DFT results

vdW-DF-C09 predicts that 1T-GeSe2 (P-3m1) (on the lattice of SnSe2) has a calculated E_gap of 0.00 eV. In experiments on unstrained GeSe2 (amorphous), the optical gap is 2.2 eV (optical absorption). HSE06@PBE predicts that beta-trigermanium tetranitride (biaxially strained by -1% in the (0001) plane) has a calculated E_gap of 3.34 eV. PBE gives orthorhombic magnesium thallium indium iodide (Mg2TlInI8) (Cmmm) (remark: doubtful: the gap is so narrow that the bands may be crossed or inverted) a calculated E_gap of 0.12 eV. LDA gives Mo3WS8 (Imm2) (+1% biaxial strain in the (010) plane) a calculated E_gap of 0.65 eV. PBEsol gives rhombohedral Li2SbNbO6 (R-3) (+1.5% uniaxial deformation along [0001], cell otherwise fixed) a calculated E_gap of 2.72 eV. PBEsol0 predicts that trigonal scandium yttrium aluminum oxide (ScYAl2O6) (P-3m1) (biaxially strained by -1% in the (0001) plane) has a calculated E_gap of 6.24 eV. PBE0 predicts that cubic rubidium auride (RbAu) (Pm-3m) has a calculated E_gap of 0.81 eV. PBE predicts that tetragonal barium titanium tin oxide (Ba2TiSnO6) (P4/mmm) (biaxially strained by -0.75% in the (001) plane) has a calculated E_gap of 2.18 eV. PW91 predicts that cubic barium metastannate (Pm-3m) (relaxed from orthorhombic Amm2) has a calculated E_gap of 0.81 eV. When it is measured, the band gap is 2.95 eV (cubic perovskite, single crystal, optical transmission). HSE06@PBE predicts that cubic Ca3NCl3 (Pm-3m) has a calculated E_gap of 2.77 eV. PBE0@PBE gives beta-GaAlO3 (C2/m) (-1.5% uniaxial strain along [010]) a calculated E_gap of 5.67 eV. Experimentally, GaAlO3 (alloy, R-3c) has a band gap of 6.45 eV (film, XPS energy-loss onset). LDA predicts that rhombohedral ordered In0.5Al0.5P0.5Sb0.5 (R3m) (remark: doubtful: the result may owe much to the strain of another method's geometry) has a calculated E_gap of 0.00 eV. HSE06@PBE predicts that orthorhombic lead(II) zirconate (PbZrO3) (Amm2) (-0.75% uniaxial deformation along [010]) has a calculated E_gap of 3.65 eV. PBE predicts that monoclinic zirconium molybdenum carbide (Zr3MoC4) (C2/m) (+4.5% uniaxial deformation along [001]) has a calculated E_gap of 0.00 eV. PBE gives gupeiite (triiron silicide) (under an applied pressure of 10 GPa) a calculated E_gap of 0.00 eV. Experiment gives Fe3Si (Fm-3m) at ambient pressure a band gap of 0 eV (metallic, no gap). GW (G0W0@LDA) gives rhombohedral potassium niobium selenide (KNbSe3) (R3m) (under an applied pressure of 1.5 GPa) a calculated E_gap of 0.66 eV. HSE06@PBE gives BCT-zinc monoxide (-2.25% uniaxial deformation along [100], cell otherwise fixed) a calculated E_gap of 2.64 eV. In experiments on unstrained ZnO (P63mc), the band gap is 3.2 eV (bulk). GW (G0W0@PBE) predicts that perovskite-type RbNbO3 (Amm2) (-1.5% biaxial strain in the (001) plane) has a calculated E_gap of 3.53 eV. HSE06 gives monoclinic strontium silver lead oxide (SrAg4PbO4) (C2) (biaxially strained by +1.5% in the (010) plane) a calculated E_gap of 2.94 eV. LDA predicts that NaFeSn2O6 (C2/c) (spins alternating (001) planes) has a calculated E_gap of 0.76 eV. LDA gives tetragonal rubidium sodium bismuth chloride (Rb2NaBiCl6) (P4/mmm) a calculated E_gap of 1.31 eV. PBE+D3(BJ) predicts that Si2GeN4 (P21/m) (+2% uniaxial strain along [010]) has a calculated E_gap of 3.49 eV. HSE06@PBE gives orthorhombic calcium tin oxide (CaSnO2) (Pmma) a calculated E_gap of 1.36 eV. HSEsol predicts that hexagonal indium(II) sulfide (InS) (P63/mmc) has a calculated E_gap of 1.53 eV. In the lab, InS (orthorhombic, Pnnm) shows a band gap of 1.9 eV. LDA predicts that orthorhombic ordered In0.6Ga0.4P0.6As0.4 (Imm2) has a calculated E_gap of 0.36 eV. PBE predicts that trigonal PbGe2Se3 (P-3m1) (biaxially strained by +1.6% in the (0001) plane) has a calculated E_gap of 0.00 eV. HSE06 predicts that NiTa2O6 (P-1) has a calculated E_gap of 4.09 eV. r²SCAN+D3(BJ) gives a sheet of BiVTe3 (on the lattice of BiSbTe3) a calculated E_gap of 0.30 eV. HSE06@PBE predicts that rock-salt caesium chloride has a calculated E_gap of 6.28 eV. When CsCl (CsCl type, Pm-3m) is measured, the band gap is 8.3 eV (mostly low-temperature values). rev-vdW-DF2 gives rhombohedral Ti2Si4C5 (R-3m) a calculated E_gap of 0.00 eV. PBE predicts that cubic intermetallic MnRhIn2 (Fm-3m) (under an applied pressure of 3 GPa) has a calculated E_gap of 0.00 eV. PBE predicts that C54 TiGe2 (Fddd) (+0.75% uniaxial strain along [010]) has a calculated E_gap of 0.00 eV. When unstrained TiGe2 (Fddd) is measured, the band gap is 0 eV (metallic, no gap).